Calculated properties

PbBiS2F in P4/nmm was studied in r²SCAN+rVV10, where its compression modulus equals 58 GPa.

NaVO2F2 in No. 4 was studied in r²SCAN+rVV10, where its cell volume per atom equals 12.4 Å³/atom. Experimentally, it has a volume of 12.96 Å³/atom (diffraction).

Mg2Al2S5 in P-3m1 was studied in r²SCAN+rVV10, where its cell volume per atom equals 19.8 Å³/atom.

Na2CrF4 in No. 14 was studied in r²SCAN+U, where its density equals 3.26 g cm⁻³ and its ΔE vs. competing phases equals 68 meV/atom.

Nd2MgZrO6 in P21/c was studied in HSE06 (remark: 4f levels left out), where its theoretical band-gap energy equals 5.91 eV.

Ge on Bi's site in Ca2Bi10O17 in P1 was studied in the study of a defect in HSE06 (with r²SCAN+rVV10's lattice and size correction), where its HSE06 donor charge transition level below the conduction band minimum equals 0.97 eV, its acceptor transition level of the defect above the valence band maximum (HSE06) equals 2.60 eV and its distance of the deepest charge transition level from the closer band edge, calculated with HSE06 equals 0.97 eV.

face-centered cubic Pd was studied in r2SCAN, where its compression modulus equals 184 GPa. In the lab, Pd (Fm-3m) shows a bulk modulus of 181 GPa.

the Y16Rh15In (210) surface in No. 225 was studied in r2SCAN, where its surface formation energy equals 1.41 J m-2.

MoMn3Ni12 in No. 229 was studied in r2SCAN, where its magnetic moment per atom equals 1.06 Bohr magnetons per atom.

Within r²SCAN, harmonic, Sc5C2Br9 in No. 2 is found to have a frequency of the lowest-lying optic mode at the Brillouin-zone centre (r²SCAN, imaginary taken as negative) of 35 cm-1, a highest Γ-point phonon frequency without LO-TO splitting (r2SCAN) of 1283 cm-1, an ω_min at cell-doubling q-points (r2SCAN, negative if imaginary) of 21 cm-1, a r²SCAN minimum phonon frequency (negative if imaginary, otherwise set to 0) of 0 cm-1, a highest phonon frequency calculated with r2SCAN of 1283 cm-1 and a mean phonon wavenumber at the r²SCAN level of 205 cm-1.

Within r²SCAN+rVV10, the ScIn (110) surface in No. 123 is found to have a work function φ of 3.89 eV.

Within r2SCAN, the Zr5Sb3O (11-22) surface in No. 193 is found to have a work function φ of 3.74 eV.

Within r²SCAN+rVV10, Ta2Ni3S8 in Pbam is found to have a density of 5.59 g cm⁻³, a ΔE vs. competing phases of -30 meV/atom and a cohesive energy per atom of 5.18 eV/atom.

Within the Bethe-Salpeter equation (on r²SCAN's bands), Li2CuPS4 in I-4 (gap: HSE06) is found to have a lowest singlet exciton binding energy from the Bethe–Salpeter equation of 0.422 eV, an energy separation from S1 to the first bright excitonic state of 157 meV, a splitting between the lowest singlet and the first non-dark singlet of 0.000 meV, a total oscillator strength of the lowest bright exciton of 0.59 per nm³, a first bright exciton's oscillator strength in its most strongly absorbed polarisation of 1.8 per nm³ and an energy of the lowest singlet exciton relative to the lowest triplet of 137.4 meV.

K16Bi7GaCl40 in No. 8 was studied in HSEsol, where its theoretical SOC-corrected band gap equals 3.56 eV, its density equals 3.44 g cm⁻³ and its ΔE vs. competing phases equals 17 meV/atom.

Sc2Fe3Al in No. 194 was studied in r2SCAN, where its stabilization energy of the lowest collinear or noncollinear state relative to the ferromagnet equals 22 meV per magnetic atom.

Within r²SCAN+rVV10, Y2Ni4GaGe3 in No. 115 is found to have a formation energy from the elements of -0.73 eV/atom.

Dy2Se3 in No. 62 was studied in HSE06+D3 (remark: 4f moments left out), where its magnetic moment per atom equals 0.00 Bohr magnetons per atom.

Y3BiO6 in R-3 was studied in HSE06, where its theoretical smallest valence-to-conduction band separation at the same k-point equals 3.86 eV and its theoretical SOC-corrected band gap equals 3.40 eV.

Within r2SCAN, the Ni8ZnSi2 (103) surface in No. 71 (spin polarization neglected) is found to have a surface formation energy of 2.33 J m-2.

MgB12 in No. 225 was studied in r²SCAN+rVV10, where its magnetic moment per atom equals 0.00 Bohr magnetons per atom.

Within RPBE, the KAu4Sn2 (100) surface in No. 140 (remark: relaxed again to a volume 9% larger than its try's) is found to have a RPBE ΔE_ads(*C) of 4.49 eV.

Within r²SCAN+rVV10, BiIn2GaS6 in No. 11 is found to have a cell volume per atom of 23.3 Å³/atom.

CaHf4N5 in No. 87 was studied in r2SCAN, where its cell volume per atom equals 11.9 Å³/atom.